Computed values

Task: estimate the hybrid DFT (HSE06) result for ZrMoN2 [P63/mmc] (temperature: 300) (remark: without scattering by electrons; metallic, and in good metals electrons carry most of the heat; the lattice part leaves out scattering by electrons, so may be too high).
Answer: BTE-calculated κ_latt in the direction of easiest heat flow at 300 K (DFT-HSE06) 80.30 W/mK, average isotopically pure lattice thermal conductivity at 300 K (BTE, HSE06) 97.57 W/mK, lattice thermal conductivity κ_a at 300 K (Boltzmann transport, HSE06 hybrid functional) 80.30 W/mK, phononic thermal conductivity κ_ph parallel to the crystallographic b axis at 300 K from the BTE at the HSE06 level 80.30 W/mK and HSE06 κ_ph(300 K) along the crystallographic c axis from the Peierls–Boltzmann equation 41.43 W/mK

Q: What does DFT (r2SCAN) give for Be2P4SiSn [I-4]?
A: The a-axis lattice thermal conductivity at 300 K (r2SCAN, phonon BTE) is 46.22 W/mK, the κ_ph(300 K) parallel to b from the Peierls–Boltzmann equation at the r²SCAN level is 46.22 W/mK, the lattice thermal conductivity along [001] at 300 K obtained by solving the BTE with r2SCAN force constants is 36.87 W/mK, the mean free path above which phonons carry half of the heat at 300 K (Boltzmann transport, r²SCAN) is 511.7 nm, the average LTC at 300 K excluding isotope scattering, from r2SCAN Boltzmann transport calculations is 47.44 W/mK and the four-phonon scattering fraction for heat-carrying modes at 300 K from the Boltzmann transport equation with r2SCAN is 4.6 %.

Q: What does DFT (r2SCAN) give for SiSnTe3 [P-31m]?
A: The bulk elastic modulus is 19 GPa.

Q: What does DFT (r2SCAN) give for CoNiV6 [Pm-3]?
A: The shear modulus G is 110 GPa and the modulus of elasticity is 283 GPa.

Q: What does DFT (r2SCAN) give for AlInMgTe4 [I-4]?
A: The volume per atom is 34.3 Å³ per atom.

Task: estimate the r2SCAN+rVV10 result for InMgSr3 [Cmcm].
Answer: net spin moment 0.00 μ_B/atom

Task: estimate the DFT (r2SCAN) result for the (11-22) surface of As3Ge3Ti10 [P-62m].
Answer: surface energy 1.73 J m-2

Q: What does DFT (r2SCAN) give for YCo3Ni2 [P6/mmm]?
A: The bulk elastic modulus is 137 GPa.

Task: estimate the DFT (r2SCAN) result for Ca3ZnO [Cmcm].
Answer: maximum atomic magnetic moment μ_max 0.12 Bohr magnetons, saturation magnetisation μ_0M_s 0.00 T and unsigned degree of spin polarisation at E_F 25 %

Q: What does DFT (r2SCAN) give for MgAuF5 [P-1]?
A: The heat of formation is -2.31 eV atom⁻¹.

Task: estimate the derived from displacements and Berry phases for the dielectric response (r2SCAN+U) result for Ni2O7V2 [P2_1/c].
Answer: mean polar phonon frequency 353 cm-1

Task: estimate the DFT (r2SCAN) result for Cu2MnS4Si [I-4].
Answer: net spin moment 0.00 μ_B/atom

Q: What does r2SCAN+U, with PBEsol+U's ε∞ give for Ca4MnO5 [C2/m]?
A: The maximum zone-center phonon frequency with LO-TO splitting is 556 cm-1 and the Pekar factor 1/ε_∞ − 1/ε_0 is 0.194.

Q: What does AMSET without the carriers' screening of phonons (r2SCAN's bands fitted to HSE06's, without spin-orbit coupling) give for Cd4HgTe5 [R3m] (temperature: 600, bands: hse06, carriers: holes, doping: 19)?
A: The Seebeck coefficient calculated with AMSET at 600 K and a hole concentration of 10¹⁹ cm⁻³ is 434 μV K⁻¹, the AMSET power factor S²σ at optimal hole doping at 600 K is 12.1 μW/(cm K²), the maximum p-type power factor along the best axis at 600 K from AMSET is 13.5 μW/(cm K²), the ratio of the maximum p-type power factor along the best axis to the worst-axis power factor at the same carrier concentration (AMSET, 600 K) is 1.4 and the dimensionless figure of merit at 600 K, optimized over hole concentration, for an assumed phonon thermal conductivity is 0.52.

Q: What does r2SCAN+rVV10 give for the (102) surface of BiTeY [Pnma] (remark: may be polar)?
A: The surface energy is 0.66 J m-2.

Q: What does r2SCAN+rVV10 give for Ca2AlF7 [Pnma]?
A: The heat of formation is -4.13 eV atom⁻¹.

Q: What does DFT (r2SCAN) give for MnTe [F-43m]?
A: The shear modulus G is 12 GPa and the modulus of elasticity is 33 GPa.
As measured, MnTe (F-43m) has a Young's modulus of 34 GPa (film, nanoindentation on the).

Task: estimate the strained cells' levels (r2SCAN, without spin-orbit coupling) result for Al7As8In [F-43m].
Answer: electron deformation potential 2.0 eV

Task: estimate the r2SCAN, from the Fermi surface result for ZrCuSn [Pnma].
Answer: mean plasma energy ħω_p 3.17 eV

Q: What does Boltzmann equation in r2SCAN give for BeCu2GeTe4 [I-42m] (temperature: 300)?
A: The mode-averaged phonon linewidth normalized by frequency at 300 K with the r2SCAN meta-GGA is 1.0 % and the relative coherence contribution to the lattice thermal conductivity at 300 K (BTE, r2SCAN) is 0.60 %.

Task: estimate the DFT (r2SCAN) result for the (111) surface of FeBe3 [Pm-3m].
Answer: surface energy 2.61 J m-2

Task: estimate the r2SCAN's bands fitted to HSE06's (with spin-orbit coupling) result for chalcopyrite AlCuS2.
Answer: electronic band gap used (HSE06 hybrid functional, spin-orbit effects included) 3.16 eV

Q: What does r2SCAN+U give for the (01-12) surface of F6NiPb [R-3]?
A: The surface energy is 0.45 J m-2.

Q: What does r2SCAN with independent particles and HSE06's gap, at long wavelengths give for scheelite GeO4Zr?
A: The static birefringence Δn (IPA) is 0.047 and the n(0) (IPA) is 2.03.

Task: estimate the DFT (r2SCAN) result for the (001) surface of AlO4V [P-1].
Answer: surface energy 0.73 J m-2

Q: What does hybrid DFT (HSE06) give for cubic CdIn2S4?
A: The computed direct gap E_g^dir is 2.36 eV, the D_calc is 4.81 g/cc and the energy relative to competing phases is -28 meV per atom.
In the lab, CdIn2S4 (Fd-3m) shows a smallest direct gap of 2.62 eV (300 K, absorption) and a density of 5 g/cm³.

Task: estimate the DFT (r2SCAN) result for GaS2Tm4 [Cmcm] (remark: 4f moments left out).
Answer: net spin moment 0.00 μ_B/atom

Q: What does DFT (r2SCAN) give for MgSc4Zn5 [P4/mmm]?
A: The computed band gap is 0.00 eV.

Task: estimate the hybrid DFT (HSE06) result for Nd2O3 [R-3c] (remark: 4f moments left out).
Answer: net spin moment 0.00 μ_B/atom

Task: estimate the DFT (r2SCAN) result for BaCaO6Zr2 [Imm2].
Answer: net spin moment 0.00 μ_B/atom

Task: estimate the DFT (r2SCAN) result for Tl3AsO4 [P63].
Answer: heat of formation -1.19 eV atom⁻¹

Q: What does r2SCAN+rVV10 give for γ-GeMg2O4?
A: The largest eigenvalue of κ_lat (r2SCAN, phonon BTE, T = 300 K) is 37.02 W/mK.